First-principles data

Q: What does DFT (PBEsol) give for C4GaV8 (P-1)?
A: The DOS within ~0.4 eV of E_F is 0.691 states/eV per atom.

Q: What does DFT-LDA give for MoNiSi (Pnma)?
A: The DOS within ~0.4 eV of E_F is 0.714 states/eV per atom.

Task: estimate the r2SCAN+D3(BJ)+SOC result for HfTaNbC3 (P4mm).
Answer: DOS within ~0.4 eV of E_F 0.288 states/eV per atom

Task: estimate the r2SCAN meta-GGA result for AsHfMo (P31m).
Answer: DOS within ~0.4 eV of E_F 0.404 states/eV per atom

Q: What does r2SCAN meta-GGA give for B2W3 (P4/mbm)?
A: The DOS within ~0.4 eV of E_F is 0.410 states/eV per atom.

Task: estimate the DFT (PBEsol) result for a Va(Si)^{0} center in Ba3Ge2Si2 (Immm) (cell size N_atoms = 35).
Answer: DOS within ~0.4 eV of E_F 0.502 states/eV per atom

Q: What does r2SCAN+rVV10 give for a Pb(Bi) center in Ba5Bi2P (P-1) (on 1 of 8 sublattice sites)?
A: The DOS within ~0.4 eV of E_F is 0.515 states/eV per atom.

Task: estimate the r2SCAN+SOC result for a Pt(In) center in NaCl-type InTe (on 1 of 16 sublattice sites).
Answer: DOS within ~0.4 eV of E_F 0.415 states/eV per atom

Q: What does HSE06 hybrid DFT give for a W(Ti) center (10-fold site) in Cu4Ti3 (I4/mmm) (on 1 of 15 sublattice sites)?
A: The DOS within ~0.4 eV of E_F is 0.306 states/eV per atom, the near-E_F spin polarization is -5.20 % and the largest local magnetic moment (spin contribution) is 0.453 μB.

Q: What does DFT-LDA give for an O(P) center (site 1 of 2) in MgPPt (Pmc21) (on 1 of 8 sublattice sites)?
A: The DOS within ~0.4 eV of E_F is 0.288 states/eV per atom.

Task: estimate the DFT (PBEsol) result for a Sc(Zr) center (13-fold site) in Bi2RuZr6 (P31m) (on 1 of 18 sublattice sites).
Answer: DOS within ~0.4 eV of E_F 0.934 states/eV per atom

Q: What does HSE06 hybrid DFT give for AlIn3Y12 (P4/mmm)?
A: The DOS within ~0.4 eV of E_F is 1.070 states/eV per atom.

Task: estimate the HISS result for NiPt (C2/m).
Answer: DOS within ~0.4 eV of E_F 0.273 states/eV per atom, near-E_F spin polarization -15.80 % and largest local magnetic moment (spin contribution) 1.329 μB
As measured, Ni0.5Pt0.5 (alloy, Fm-3m) has an ordered moment of 0.28 μB (for Ni, magnetic diffuse neutron scattering).

Q: What does v2-sregTM give for a Na(Sr) center in CaGa4Sr (F-43m) (12.5% Na substitution) (remark: doubtful: the k-mesh, or the interpolation on it, may be too coarse)?
A: The DOS within ~0.4 eV of E_F is 0.526 states/eV per atom.

Task: estimate the HSE06 hybrid DFT result for Zr3SiO (Cmcm).
Answer: DOS within ~0.4 eV of E_F 0.285 states/eV per atom, modulus of rigidity (Hill average) 98.45 GPa, E_Hill 246.7 GPa and isotropic Poisson ratio (VRH) 0.253

Q: What does HSE06 hybrid DFT give for a Va(Sn)^{0} center in AuHf4N2Sn (P-6m2) (cell size N_atoms = 32)?
A: The DOS within ~0.4 eV of E_F is 0.312 states/eV per atom.

Task: estimate the optB88-vdW result for a Br(Te) center (site 5 of 10) in Ta4Te10W (Cm) (on 1 of 30 sublattice sites).
Answer: DOS within ~0.4 eV of E_F 0.593 states/eV per atom

Q: What does OFR2 give for a Te(W)^{0} center in MoTe8Ti2W (P-6m2) (cell size N_atoms = 48)?
A: The DOS within ~0.4 eV of E_F is 0.458 states/eV per atom.

Q: What does r2SCAN meta-GGA give for a Va(Pt)^{0} center (9-fold site) in GePt2Si2 (P-1) (cell size N_atoms = 30)?
A: The DOS within ~0.4 eV of E_F is 0.322 states/eV per atom.

Q: What does r2SCAN meta-GGA give for a Mn(Co) center in Co2PtV (P4/mmm) (on 1 of 16 sublattice sites) (remark: doubtful)?
A: The DOS within ~0.4 eV of E_F is 0.682 states/eV per atom, the near-E_F spin polarization is -79.24 %, the total magnetization of the cell is 9.123 μB and the largest local magnetic moment (spin contribution) is 3.277 μB.

Q: What does DFT-LDA give for Hf2GaC (R-3m)?
A: The DOS within ~0.4 eV of E_F is 0.329 states/eV per atom.

Q: What does BEEF-vdW give for CoFe4Pt3 (C2/m)?
A: The DOS within ~0.4 eV of E_F is 0.890 states/eV per atom, the near-E_F spin polarization is -56.62 % and the largest local magnetic moment (spin contribution) is 2.889 μB.

Q: What does SCAN give for TaMoC2 (P-6)?
A: The DOS within ~0.4 eV of E_F is 0.295 states/eV per atom.

Q: What does r2SCAN meta-GGA give for Cu3GaMg2 (P63/mmc) (remark: doubtful)?
A: The DOS within ~0.4 eV of E_F is 0.243 states/eV per atom.

Task: estimate the r2SCAN meta-GGA result for SrPuO4 (R-3m) (remark: doubtful).
Answer: DOS within ~0.4 eV of E_F 0.294 states/eV per atom and near-E_F spin polarization 99.98 %

Q: What does HISS give for Be substituting for Al (site 1 of 2) in D022 NbAl3 (I4/mmm) (3.7% Be)?
A: The DOS within ~0.4 eV of E_F is 0.163 states/eV per atom.

Q: What does r2SCAN+SOC give for a La(Ca) center in CaGe2In2 (P-3m1) (on 1 of 6 sublattice sites)?
A: The DOS within ~0.4 eV of E_F is 0.196 states/eV per atom.

Task: estimate the BEEF-vdW result for AgNiS4 (P2/c).
Answer: DOS within ~0.4 eV of E_F 0.591 states/eV per atom

Task: estimate the r2SCAN+D3(BJ) result for S7SeTa2W2 (Cm).
Answer: DOS within ~0.4 eV of E_F 0.266 states/eV per atom

Q: What does HSE06 hybrid DFT give for a Sn(Ge)^{0} center in Ge2La2Sn (P4/mbm) (cell size N_atoms = 30)?
A: The DOS within ~0.4 eV of E_F is 0.353 states/eV per atom.

Task: estimate the r2SCAN meta-GGA result for Ag substituting for Cu in Ca2LaCu (P4mm) (1 in 8).
Answer: DOS within ~0.4 eV of E_F 1.057 states/eV per atom

Task: estimate the HSE06 hybrid DFT result for a F(N) center (next to 2 Hf and 4 Sc) in Hf3N8Sc5 (R-3m) (on 1 of 16 sublattice sites).
Answer: DOS within ~0.4 eV of E_F 0.200 states/eV per atom